Computed values

| compound | space group | system | method | remark | result | experiment |
|---|---|---|---|---|---|---|
| ordered Si$_{0.5}$Ge$_{0.5}$ | No. 119 | biaxial ε$_{∥}$ = -2.4%, (001) plane | RPBE | - | atomic volume 22 Å³/atom | - |
| LiPt2S3 | R-3m | - | PET-OMAD-S (machine-learned potential) | - | shear modulus (VRH average) 12.55 GPa; Young's modulus E in the Hill approximation 34.35 GPa; elastic stiffness coefficient c$_{11}$ 102.1 GPa; elastic stiffness coefficient c$_{12}$ 39.30 GPa; elastic stiffness coefficient c$_{13}$ 26.77 GPa; elastic stiffness coefficient c$_{33}$ 43.24 GPa | - |
| wurtzite aluminum phosphide | No. 186 | - | HSE | - | theoretical min. direct gap 3.159 eV | AlP (F-43m): smallest direct gap 3.62 eV (experimental value from Madelung's handbook) |
| InAlGaSb3 | Cm | - | LDA | - | ΔE$_{f}$ -0.1 eV atom⁻¹ | - |
| LiCuTi$_{4}$S$_{8}$ | No. 216 | +2% strain along the [111] axis, no transverse cell relaxation | WC | doubtful | D(E) averaged from about 0.4 eV below to about 0.4 eV above E$_{F}$ 0.497 states/eV per atom | - |
| ordered PbS$_{0.75}$Se$_{0.25}$ | No. 47 | - | RPBE | - | theoretical band gap 0.5 eV | - |
| GeSi$_{2}$N$_{4}$ | No. 6 | - | LDA | - | shortest center-to-vertex distance in the Si coordination polyhedron 1.716 Å; d$_{max}$ from Si to its first coordination shell 1.755 Å | - |
| BC8 germanium | - | ε$_{biax}$ = -3% in the (111) plane, all other strains zero | Tersoff (force field) | - | strain energy per atom 21.37 meV atom⁻¹; average of the two in-plane principal stresses (tension taken as positive) -5.785 GPa | - |
| Pb6S3Se2Te | P2/m | -2% uniaxial strain along [100] | LDA | - | theoretical band gap 0.0 eV | - |
| rutile CrO2 | P42/mnm | - | TPSS | - | net magnetic moment μ 0.7 μ_B/atom | saturation moment per atom 0.667 μB (tetragonal, low temperature) |
| lanthanum cobaltite (LaCoO$_{3}$) | No. 74 | biaxial ε$_{∥}$ = -4.5%, (010) plane | GGA-PBEsol | - | theoretical band gap 0.0 eV | unstrained LaCoO3 (R-3c): band gap 0.3 eV |
| LaLuAl2O6 | I-42m | at 6 GPa | SevenNet-0 (machine-learned potential) | - | atomic volume 10 Å³/atom | - |
| Ru$_{4}$GeV | No. 174 | - | PET-OMat-S (machine-learned potential) | without LO-TO splitting | ω$_{max}$(Γ) 336 1/cm | - |
| ScNbSi$_{4}$ | No. 22 | - | GGA-PBE | - | D(E) averaged from about 0.2 eV below to about 0.2 eV above E$_{F}$ 0.351 states/eV per atom | - |
| sodium oxide (Na$_{2}$O) | No. 224 | in the Ag$_{2}$O lattice | GGA-PBE | - | average nearest-neighbor distance ⟨d$_{NN}$⟩ 2.085 Å; mean Na-site bond distance (CN = 2) 2.085 Å | - |
| diniobium carbide (Nb$_{2}$C) | No. 164 | biaxial ε$_{∥}$ = +1.6%, (0001) plane | GGA-PBEsol | - | lowest zone-center optical phonon frequency (negative if imaginary) 152.1 1/cm | - |
| ordered Al$_{0.25}$Ga$_{0.75}$As | No. 8 | Cm ordering, 46% unlike pairs | GFN1-xTB (tight binding) | - | energy relative to the Cm ordering with 42% unlike pairs -1.364 meV atom⁻¹ | - |
| Zr$_{2}$NbCN$_{2}$ | No. 8 | Cm ordering, 67% unlike pairs | GGA-PBEsol | - | relative energy E$_{rel}$ (reference: Pm ordering) 0.894 meV atom⁻¹ | - |
| ordered Zn$_{0.25}$Cd$_{0.75}$S | No. 8 | P1 ordering, 46% unlike pairs | MACE-MPA-0 (machine-learned potential) | - | ΔE$_{f}$ -0.7 eV atom⁻¹ | - |
| cubic BaSnO3 | Pm-3m | - | GGA-PBE | - | shear modulus (VRH average) 88.84 GPa; Young's modulus E in the Hill approximation 218.0 GPa; elastic stiffness coefficient c$_{11}$ 247.9 GPa; elastic stiffness coefficient c$_{12}$ 75.67 GPa; elastic stiffness coefficient c$_{44}$ 90.72 GPa | shear modulus 99.9 GPa (cubic, ceramic, 298 K, about 95% dense), Young's modulus 244 GPa (ceramic, 298 K, 95% dense) |
| ordered InAs$_{0.5}$Sb$_{0.5}$ | No. 115 | ε$_{biax}$ = +3% in the (001) plane, all other strains zero | GGA-PBEsol | - | average of the two in-plane principal stresses (tension taken as positive) 2.757 GPa | - |
| InGa$_{5}$NSb$_{5}$ | No. 25 | - | GGA-PBEsol | - | density 5.835 g/cm^3; average nearest-neighbor distance ⟨d$_{NN}$⟩ 2.523 Å; lattice parameter along the a axis 4.166 Å; b-axis lattice constant 4.191 Å; c 17.70 Å; mean N-site bond distance (CN = 4) 2.224 Å | - |
| In$_{2}$GaAs$_{3}$ | No. 119 | biaxial ε$_{∥}$ = -1.2%, (001) plane | PET-OMat-S (machine-learned potential) | without LO-TO splitting | ω$_{max}$(Γ) 234 1/cm | - |
| brookite (titanium dioxide) | - | biaxial ε$_{∥}$ = +0.8%, (010) plane | GFN1-xTB (tight binding) | doubtful | average electron effective mass 2.85 m_e | unstrained TiO2 (anatase, I41/amd): electron mass 1 m_e (approximate) |
| dilead molybdate (Pb$_{2}$MoO$_{5}$) | No. 12 | - | optB88-vdW | - | theoretical band gap 2.7 eV | band gap 4.25 eV (single crystal, optical absorption edge) |
| Pt4Au3 | R3m | +2% uniaxial strain along [0001] | LDA | - | atomic volume 16 Å³/atom | - |
| B$_{2}$NP | No. 115 | - | MACE-MPA-0 (machine-learned potential) | doubtful: it relaxed to a cell whose proportions differ from the given one's by over 8% | shear modulus (VRH average) 89.43 GPa; Young's modulus E in the Hill approximation 227.6 GPa; elastic stiffness coefficient c$_{11}$ 241.8 GPa; elastic stiffness coefficient c$_{12}$ 58.34 GPa; elastic stiffness coefficient c$_{13}$ 177.4 GPa; elastic stiffness coefficient c$_{33}$ 376.2 GPa | - |
| NaY$_{2}$FeO$_{6}$ | No. 148 | [0001] axis strained uniaxially by +3% | GGA-PBEsol | - | average electron effective mass 1.65 m_e | - |
| PdPt$_{3}$Ge$_{4}$ | No. 6 | - | LAK | - | D(E) averaged from about 0.2 eV below to about 0.2 eV above E$_{F}$ 0.244 states/eV per atom | - |
| α-cesium chloride | - | biaxial ε$_{∥}$ = +0.75%, (110) plane | HSE06@PBE | - | theoretical band gap 6.2 eV | unstrained CsCl (Pm-3m): band gap 8.3 eV |
| GeBi$_{3}$InTe$_{7}$ | No. 156 | under 3 GPa | rVV10 | - | atomic volume 32 Å³/atom | - |
| CuBiTe$_{2}$ | No. 160 | - | PET-OMat-S (machine-learned potential) | without LO-TO splitting | ω$_{max}$(Γ) 170 1/cm | - |